Calculated properties

At the HSE level, CdSbP (space group P3m1, trigonal) shows a calculated band gap of 0.00 eV.
According to GGA-PBEsol, Ga₃ScN₃As (space group P3m1, trigonal) has a bulk modulus of 124 GPa.
At the WC level, Na2LaBiTe4 (space group P2/m) (remark: doubtful) shows a mean electron effective mass of 0.24 m_e.
According to GGA-PBEsol, AuCd2GaTe4 (space group I-42m) has a shear modulus (Hill average) of 16.59 GPa, a Young's modulus (Hill average) of 44.55 GPa, an elastic constant C11 of 61.02 GPa, an elastic constant C12 of 40.71 GPa, an elastic constant C13 of 40.32 GPa and an elastic constant C33 of 60.84 GPa.
According to r²SCAN, Al₃In₃PAs₅ (space group P3m1, trigonal) has a lattice constant a of 4.129 Å, a lattice constant c of 20.42 Å, a density of 4.577 g/cm³ and a mean distance to the nearest neighbour of 2.483 Å.
According to SevenNet-l3i5 (machine-learned potential), SnCuAsSb (space group R3m, rhombohedral) has a bulk modulus of 52 GPa.
Measurements on unstrained InSc3N (Pm-3m) find a volume of 17.60 Å³/atom (diffraction). According to OFR2, antiperovskite InSc₃N (space group Pm3̄m, cubic) (-1.2% [110] uniaxial strain) has a volume of 17.3 Å³/atom.
At the GGA-PBEsol level, BiSc₂SbO₈ (space group Immm, orthorhombic) shows a volume of 12.3 Å³/atom.
At the GGA-PBEsol level, Ni4LiSb (space group C2/m) shows a volume of 11.9 Å³/atom.
According to r²SCAN, In₂SnPd (space group Cmmm, orthorhombic) has a volume of 25.2 Å³/atom.
At the HSE level, TiWSe2Te2 (space group P-6m2) (on the lattice of NbWSe2Te2) shows a density of states within about 0.2 eV of the Fermi level of 0.193 states/eV per atom.
Experimentally, Ta2O5 (Pmmm) has a volume of 12.73 Å³/atom (diffraction). According to GGA-PBEsol, tantala (Ta₂O₅) (space group Cmmm, orthorhombic) has a volume of 13.8 Å³/atom.